DFT results

compound	symmetry	system	functional	remark	result	experiment
La₂Pd₅P₂	P4/mmm	Se substituting for P (Se(P)), 1 in 8	GGA-PBEsol	-	near-Fermi-level density of states (DOS, window half-width ≈ 0.4 eV) 0.339 states/eV per atom	-
TaAgS2	P63/mmc	(10-10) surface, 11.4 Å film	r²SCAN+D3(BJ)-ATM	-	vacuum work function 4.31 eV	-
Fe₃Co₄PdB₈	P1	-	GGA-PBEsol	-	near-Fermi-level density of states (DOS, window half-width ≈ 0.4 eV) 0.673 states/eV per atom; electron spin polarization in an energy window around E_F -29.52 %; largest local spin magnetic moment μ_spin 0.940 μ_B; mixing enthalpy with respect to P21/c CoPdB₂ and P21/c FeCoB₂ 7.198 meV/atom	-
BaMg(110) surface	P4/mmm	12.2 Å film	PET-OMat-S (machine-learned potential)	-	surface energy γ 0.30 J m⁻²	-
ordered Ga₀.₄Al₀.₆P₀.₆Sb₀.₄	Imm2	neutral antisite P on the Ga sublattice (P(Ga)), 30-atom cell, from the pure elements	HSE	doubtful: it includes the strain energy of another functional's geometry	E_f 2.69 eV	-
ordered In₀.₃₇₅Ga₀.₃₇₅Al₀.₂₅P	Pm	-	PBEsol+D3(BJ)	-	calculated widest gap in the density of states around E_F 0.986 eV; calculated energy separation between the highest filled and lowest empty states 0.986 eV	-
YNi₄Sn₆(001) surface	I4̄2m	4.6 Å film	HSE	-	vacuum work function 4.33 eV	-
Y₂Co₄Si₃P	P4mm	-	r²SCAN	-	near-Fermi-level density of states (DOS, window half-width ≈ 0.4 eV) 0.524 states/eV per atom; largest local spin magnetic moment μ_spin 0.678 μ_B	-
ordered In₀.₄Al₀.₆N(100) surface	C2	3.6 Å film	GGA-PBEsol	-	valence band maximum below the vacuum level 4.96 eV	-
Ca₂AuGa	Fm3̄m	Si substituting for Ga (Si(Ga)), 1 in 8	GGA-PBEsol	-	near-Fermi-level density of states (DOS, window half-width ≈ 0.4 eV) 0.570 states/eV per atom	-
Mn₃P(001) surface	Cmcm	8.6 Å film	r²SCAN+rVV10	not the ground state	near-Fermi-level density of states (DOS, window half-width ≈ 0.2 eV) 0.553 states/eV per atom; electron spin polarization in an energy window around E_F -1.15 %; largest local spin magnetic moment μ_spin 4.035 μ_B	-
Ti₂InN MAX phase	-	B substituting for N (B(N)), 1 in 8	r²SCAN	-	energy of substitution 2.26 eV	-
Sc₅SiTe₄	I4/m	Ge substituting for Si (Ge(Si)), 1 in 4	r²SCAN	-	lattice constant a 9.239 Å; lattice constant c 5.784 Å; mean dopant–neighbour distance over the 6 closest atoms 2.756 Å; lattice volume change on a per-atom basis 0.100 %	-
titanium dioxide(B)	-	Er substituting for Ti (Er(Ti)) (6-fold site), 1 in 12	r²SCAN0	doubtful	calculated widest gap in the density of states around E_F 3.286 eV	TiO2 (TiO2 (B), C2/m): band gap 3.0 eV (n-type)
cadmium metastannate	R3c	-	PBEsol+D3	-	hole conductivity effective mass (directional harmonic mean) 2.021 m0	-
Y₄RuCu₂Zn	R3̄m	-	optB88-vdW	-	near-Fermi-level density of states (DOS, window half-width ≈ 0.4 eV) 0.694 states/eV per atom	-
TaAlCu₄	F4̄3m	-	r²SCAN	-	near-Fermi-level density of states (DOS, window half-width ≈ 0.4 eV) 0.684 states/eV per atom	-
HfSn2SiO8	Immm	(010) surface, 9.8 Å film	GGA-PBEsol	-	surface energy γ 1.01 J m⁻²	-
Sb₂STe₂	Cm	Br substituting for S (Br(S)) (3-fold site), 1 in 6	r²SCAN+D3(BJ)	-	energy of substitution -0.41 eV	-
Bi2O2Se	C2/c	(001) surface, 11.5 Å film	LDA	-	calculated E_g 1.33 eV	-
InScO3	R3m	neutral Sc vacancy, 35-atom cell	r²SCAN	-	total magnetization of the cell 3.001 μ_B; largest local spin magnetic moment μ_spin 0.654 μ_B	-
Ag₃AsO₃	R3c	-	r²SCAN	-	V/N 14.2 Å^3/atom	-
Ti₂ZrCoRh₂	I4mm	-	GGA-PBEsol	-	formation energy from the elements -0.64 eV/atom	-
Ru3B	Cmcm	(110) surface, 10.6 Å film	PET-OMAD-S (machine-learned potential)	-	surface energy γ 3.54 J m⁻²	-
TiPt2Ga	Pmmn	Al substituting for Ga, 1 in 8	r²SCAN	-	near-Fermi-level density of states (DOS, window half-width ≈ 0.4 eV) 0.529 states/eV per atom	-
RbBrF₂(112̄0) surface	R3̄m	6.8 Å film	GGA-PBEsol	-	surface energy γ 0.14 J m⁻²	-
WMo4S4Se6	Cm	sheet, 2 layers	LDA	-	effective mass of electrons 0.48 m0	-
Ag₆SnSb	P4/mmm	Pb substituting for Sn (Pb(Sn)), 1 in 4	r²SCAN+SOC	doubtful	near-Fermi-level density of states (DOS, window half-width ≈ 0.4 eV) 0.265 states/eV per atom	-
ordered In₀.₂Ga₀.₈As₀.₈Sb₀.₂(100) surface	Imm2	8.3 Å film	r²SCAN	-	EA 3.95 eV	-
SnZnS₂	Cm	-	r²SCAN+D3(BJ)-ATM+SOC	-	effective mass of electrons 0.32 m0	-
PbSn₄S₅(100) surface	I4	4.6 Å film	r²SCAN	-	calculated minimum direct band gap 0.732 eV	-
lithium gallate	I4̄2d	-	r²SCAN+D3(BJ)-ATM	-	V/N 10.6 Å^3/atom	LiGaO2 (Pna21): volume 10.75 Å³/atom (diffraction)